First-principles data

MS-B86bl predicts that monoclinic Cl1 Co1 S1 [C2/m] (remark: doubtful: it includes the strain energy of another functional's geometry) has a ΔH_f of -0.50 eV/atom. rev-vdW-DF2 gives La2GeCl2 [R-3m] a computed minimum vertical band gap of 0.455 eV. HSE06 hybrid DFT predicts that Sr3Bi2 [R-3] (remark: doubtful: it includes the strain energy of another functional's geometry) has a ΔH_f of -1.05 eV/atom. r2SCAN meta-GGA predicts that cubic trimanganese silicide (Mn3Si) [Pm-3n] (remark: doubtful) has a volume per atom of 11.3 Å³/atom. In the lab, Mn3Si (Fm-3m) shows a volume of 11.67 Å³/atom (diffraction). DFT (PBEsol) predicts that tetragonal ordered Cd0.25Zn0.75Se [I-42m] has a computed band-gap energy of 0.98 eV. Experimentally, Cd0.25Zn0.75Se (alloy, F-43m) has a band gap of 2.46 eV (film, 15 K, photoluminescence). DFT (PBEsol) gives hexagonal Co4 Cu1 Pd1 [P-6] an elastic tensor component C44 of 75.20 GPa, a Poisson's ratio (Voigt–Reuss–Hill average) of 0.326, an isotropic aggregate V_P of 5.785 km/s, a transverse sound velocity v_t of the polycrystalline aggregate of 2.937 km/s and an elastic Debye temperature θ_D of 436.1 K. r2SCAN meta-GGA gives monoclinic Cd2 K2 Sr1 Te4 [C2/m] (-1.6% (010) biaxial strain) a volume per atom of 35.9 Å³/atom. DFT (PBEsol) gives orthorhombic La1 Lu1 N4 O2 Ta2 [Fmm2] a hole conductivity effective mass (directional harmonic mean) of 0.401 m0 and a median optical transition energy E_med of 4.355 eV. SevenNet-0 (machine-learned potential) gives hexagonal ordered Cs2.5K0.5As [P-6m2] a Voigt–Reuss–Hill shear modulus of 3.73 GPa, a Hill Young's modulus E_H of 9.96 GPa, an elastic tensor component C11 of 16.09 GPa, an elastic tensor component C12 of 10.96 GPa, an elastic tensor component C13 of 6.51 GPa and an elastic tensor component C33 of 12.74 GPa. r2SCAN meta-GGA predicts that monoclinic Ag2 Cd1 S1 Se3 Si1 [Cm] (remark: without LO-TO splitting) has an ω_max(Γ) of 472 cm^-1. DFT (PBEsol) predicts that monoclinic Ca8 H8 Se1 Te3 [C2/m] (using the Sr8Te3SeH8 cell parameters) has a nearest-neighbor distance averaged over all atoms of 2.605 Å and an average of the 4 shortest interatomic distances from the Ca site of 2.416 Å. HSE06 hybrid DFT gives HfTiMo2N2 [Pm] a computed band-gap energy of 0.00 eV. r2SCAN meta-GGA predicts that orthorhombic Al4 Co1 Cu3 Ta4 [Amm2] (at 10 gigapascals) has a computed band-gap energy of 0.00 eV. DFT (PBEsol) predicts that tetragonal Al1 C1 Ni2 Ru1 [P4/mmm] has a ΔH_f of -0.22 eV/atom. DFT (PBEsol) gives GdLuO3 [P63/mmc] (on the lattice of GdScO3) a nearest-neighbor distance averaged over all atoms of 2.130 Å and an average of the 5 shortest interatomic distances from the Lu site of 2.089 Å. r2SCAN+D3(BJ)-ATM predicts that triclinic C4H12F4O2Se2Sn2 [P-1] has a volume per atom of 11.9 Å³/atom. LAK predicts that cubic platinum dinitride (PtN2) [Pa-3] (uniaxially strained by +1.5% along [001], zero transverse strain) (remark: doubtful) has a CBM effective mass of 0.57 m0. HSE06 hybrid DFT gives Pb4GeS5 [I4] (-2.4% biaxial strain in the (001) plane, other dimensions held) an E_onset (α = 10 μm⁻¹) of 1.782 eV, a reflectance R at λ = 589 nm of 43.25 %, a n at 589 nm of 4.660, an imaginary refractive index (589 nm) of 0.898, a n at 193 nm of 1.066 and an imaginary refractive index (193 nm) of 1.979. r2SCAN meta-GGA predicts that orthorhombic ordered Mg0.4Cd0.4Zn0.2Se [Imm2] (using the Mg2Cd2ZnS5 cell parameters) has a nearest-neighbor distance averaged over all atoms of 2.438 Å and an average of the 4 shortest interatomic distances from the Se site of 2.466 Å. MACE-MPA-0 (machine-learned potential) predicts that orthorhombic Hf3 In3 Ti2 [Immm] has a B_0 of 108 GPa. r2SCAN meta-GGA gives Cs4CdZnSn2 [C2/m] a volume per atom of 45.6 Å³/atom. PET-OMAD-S+D3(BJ) (machine-learned potential) predicts that triclinic C10H10Cl2HgN6O2 [P-1] has a volume per atom of 10.5 Å³/atom. In the lab, it shows a volume of 11.54 Å³/atom (298 K, diffraction). r2SCAN+rVV10 gives Ag5Ni3 [P2/m] a volume per atom of 14.4 Å³/atom. HSE03 predicts that tetragonal dimagnesium titanate (Mg2TiO4) [I4/mmm] has a computed minimum vertical band gap of 3.334 eV.